Calculated properties

[r2SCAN+SOC] Sr4BiTeSBr (I-4m2): calculated smallest direct gap = 0.982 eV
[SOGGA] WV2TaC4 (Pmm2): density of states within about 0.2 eV of the Fermi level = 0.459 states/eV per atom
[r2SCAN+SOC] Hf2AlC MAX phase (P6_3/mmc): density of states within about 0.2 eV of the Fermi level = 0.284 states/eV per atom
[r²SCAN] GaAl6BN8 (F-43m), at 1.5 GPa (remark: without LO-TO splitting): highest zone-center phonon frequency = 802 cm-1
[HSE06] InGaAs2 (P3m1): calculated smallest direct gap = 0.412 eV; vs measured: Ga0.5In0.5As (alloy, F-43m): band gap = 0.81 eV
[PET-MAD-S 1.6+D3(BJ) (machine-learned potential)] HfZrSnS6 (Cm), -1% biaxial strain in the (001) plane: volume = 22.4 Å³/atom
[N12-SX] TiNb2Sb (Ama2): calculated band gap = 0.00 eV
[PBEsol+D3] arsenic trifluoride (Pna2_1), at 3 GPa: volume = 12.5 Å³/atom
[BEEF-vdW] sodium tetrachloromercurate (Cmmm): formation energy = -1.40 eV/atom
[PBEsol] BAl4As4Sb (I-4m2): formation energy = -0.12 eV/atom
[r²SCAN] orthorhombic zirconium(IV) nitride: lattice constant a = 9.796 Å, lattice constant b = 3.282 Å, lattice constant c = 10.82 Å, density = 6.297 g/cm³, mean distance to the nearest neighbour = 2.130 Å; vs measured: a = 9.729 Å (X-ray powder diffraction refinement, on the paper's own axes); Zr3N4 (cubic (c-Zr3N4), I-43d): density = 7.15 g/cm³
[HSE06] LuCuS2 (P3m1): calculated smallest direct gap = 3.124 eV
[r²SCAN] La2PdCuGe2 (P-6m2), on the lattice of La2NiCuGe2: phonon-limited resistivity at 300 K = 38.9 μΩ cm
[PET-OMAD-S (machine-learned potential)] RuPdSi (F-43m): formation energy = -0.43 eV/atom
[WC] CsPb2F5 (I4/mmm): formation energy = -2.52 eV/atom
[optB88-vdW] Cu2In (Fd-3m): density of states within about 0.2 eV of the Fermi level = 0.263 states/eV per atom
[DD-r2SCANH] Cs2AuCl (Cmcm), +2.4% biaxial strain in the (001) plane, other dimensions held: calculated smallest direct gap = 1.792 eV
[LDA] Ti2Cr3Mo (R-3m): density of states within about 0.4 eV of the Fermi level = 0.703 states/eV per atom, energy of mixing from TiCr2 and TiMo2 in the Fd-3m structure = 28.16 meV/atom
[rVV10] InGaTe3 (Cmc2_1): lowest optical phonon at the zone centre (negative if imaginary) = 21.93 cm⁻¹
[BEEF-vdW] LiScCu4 (F-43m): calculated band gap = 0.00 eV
[r²SCAN] TaAlSeCl4 (C2), on the lattice of TaGaSeCl4: mean distance to the nearest neighbour = 2.379 Å, mean distance from the Al site to its 10 nearest neighbours = 3.374 Å
[LDA] Sc2AlN3 (P2_1/m): calculated band gap = 0.33 eV
[r2SCAN+D3(BJ)] ordered KInSi0.5Ge1.5O6 (P1) (remark: doubtful): hole mass (harmonic mean over directions) = 4.462 m_e
[PBEsol] CdSiP2 (I-42d), -1.5% biaxial strain in the (001) plane: energy relative to the unstrained cell = 3.296 meV/atom, mean in-plane stress, positive in tension = -1.641 GPa